Calculated properties

SnSi2 (P3m1) by r2SCAN meta-GGA -> unit-cell edge length a 4.098 Å, lattice constant c 20.37 Å
hexagonal-diamond germanium by DFT (PBEsol) -> unit-cell edge length a 3.999 Å, lattice constant c 6.593 Å [measured: Ge (P63/mmc): a = 3.986, c = 6.577 Å (nanostructure, synchrotron X-ray diffraction)]
orthorhombic InGa<sub>2</sub>Al<sub>2</sub>As<sub>5</sub> (#44) by PET-OMAD-S (machine-learned potential) -> volume per atom 24 Å^3/atom
In2Ga2AlP5 (Cm), Hf substituting for In (site 1 of 2), 1 in 6 by DFT (PBEsol) -> unit-cell edge length a 6.886 Å, unit-cell edge length b 3.968 Å, lattice constant c 16.45 Å, average distance from the impurity site to the 4 nearest atoms 2.473 Å, change in average atomic volume 0.142 %
hexagonal MoSeTe (#186), two-dimensional (2D) nanosheet, number of layers: 3 by r2SCAN+rVV10 -> mean NN distance 2.602 Å, z<sub>max</sub> − z<sub>min</sub> of the atomic positions 17.14 Å, avg. interlayer spacing 6.841 Å
MgTe (P6422), (10-10) surface, 10.3 Å film by r2SCAN meta-GGA -> EA 3.5 eV
NbMo2 (P-3m1), (0001) surface, 11.2 Å film by DFT (PBE) -> electronic density of states near the Fermi level (within about 0.2 eV) 0.903 states/eV per atom
monoclinic In<sub>3</sub>Ga<sub>2</sub>As<sub>3</sub>Sb<sub>2</sub> (#8), neutral vacancy on the In sublattice (next to 1 As and 3 Sb), 30-atom supercell by r2SCAN meta-GGA -> avg. 1NN radial relaxation around the defect (+ outward, − inward) -0.503 Å, largest atomic shift in the host crystal 0.614 Å
(10-10)-oriented hexagonal La<sub>2</sub>Sn surface (#194), film 19.7 angstroms in thickness by r2SCAN meta-GGA -> electronic density of states near the Fermi level (within about 0.2 eV) 0.951 states/eV per atom
Cu2Sb-type manganese aluminum germanide (#129), neutral Al-on-Mn antisite, 24-atom supercell by r2SCAN meta-GGA -> electronic density of states near the Fermi level (within about 0.4 eV) 0.325 states/eV per atom, spin polarisation in the vicinity of the Fermi level 18.14 %, total spin moment per cell 16.23 μB, largest local magnetic moment (spin contribution) 2.590 μB
Cs2AgBiI4Br2 (I4/mmm) by DFT (PBEsol) -> K<sub>0</sub> 24 GPa
(110)-oriented cubic H<sub>4</sub>NBr surface (#215), film 14.0 angstroms in thickness by PBE+D3 -> surface energy γ 0.3 J m⁻²
trigonal HgGeNAs (#156) by DFT (PBE) -> unit-cell edge length a 3.852 Å, lattice constant c 6.438 Å, crystallographic density D<sub>x</sub> 7.270 g/cm3, mean NN distance 2.130 Å, separation of the closest pair of atoms 1.838 Å
(110)-oriented zinc-blende ZnS surface (#216), film 3.9 angstroms in thickness by r2SCAN meta-GGA -> EA 3.1 eV [measured: electron affinity = 3.8 eV ((110) face, photoemission ionisation energy minus band gap)]
(10-10)-oriented hexagonal PtTe surface (#194), film 18.3 angstroms in thickness by DFT (PBE) (remark: doubtful: it includes the strain energy of another functional's geometry) -> surface energy γ 0.3 J m⁻²
LiPtAl2 (Fm-3m), neutral Al-on-Pt antisite, 32-atom cell by optB88-vdW -> electronic density of states near the Fermi level (within about 0.4 eV) 0.198 states/eV per atom
MoRu3 (P63/mmc) by DFT (PBEsol) -> unit-cell edge length a 5.435 Å, lattice constant c 4.309 Å, crystallographic density D<sub>x</sub> 12.03 g/cm3, mean NN distance 2.665 Å, separation of the closest pair of atoms 2.664 Å
monoclinic Ru<sub>3</sub>IrO<sub>8</sub> (#10), N substituting for O (site 4 of 4), x_N = 12.5% by DFT-LDA -> unit-cell edge length a 4.435 Å, unit-cell edge length b 3.073 Å, lattice constant c 8.917 Å, average distance from the impurity site to the 3 nearest atoms 1.899 Å, change in average atomic volume 0.307 %
SnGeSi2O8 (P3) by r2SCAN meta-GGA (remark: doubtful: the cell and its end members may not have kept one structure) -> formation energy referenced to the P321 phases of GeSiO<sub>4</sub> and SnSiO<sub>4</sub> -7.601 meV atom⁻¹
monoclinic Mg<sub>7</sub>ZnO<sub>8</sub> (#10) by r2SCAN meta-GGA -> unit-cell edge length a 5.150 Å, unit-cell edge length b 2.975 Å, lattice constant c 9.862 Å, ∠(a, c) of the conventional cell 100.0 °
orthorhombic zirconium pentatelluride (ZrTe<sub>5</sub>) (#63), two-dimensional (2D) nanosheet, 1L nanosheet by r2SCAN+D3(BJ) (remark: doubtful) -> vacuum work function 4.4 eV
PdAu (R-3m), (11-20) surface, 8.4 Å film by DFT (PBE) -> vacuum work function 5.0 eV
monoclinic Sc<sub>3</sub>Zn<sub>2</sub>InO<sub>8</sub> (#8), Zr substituting for Sc (site 3 of 3), 1-in-6 replacement by DFT (PBEsol) -> unit-cell edge length a 17.60 Å, unit-cell edge length b 3.385 Å, lattice constant c 5.908 Å, average distance from the impurity site to the 5 nearest atoms 2.024 Å, change in average atomic volume 1.331 %
TaSn<sub>3</sub>Se<sub>8</sub>, two-dimensional (2D) nanosheet by r2SCAN+rVV10 -> vacuum work function 5.7 eV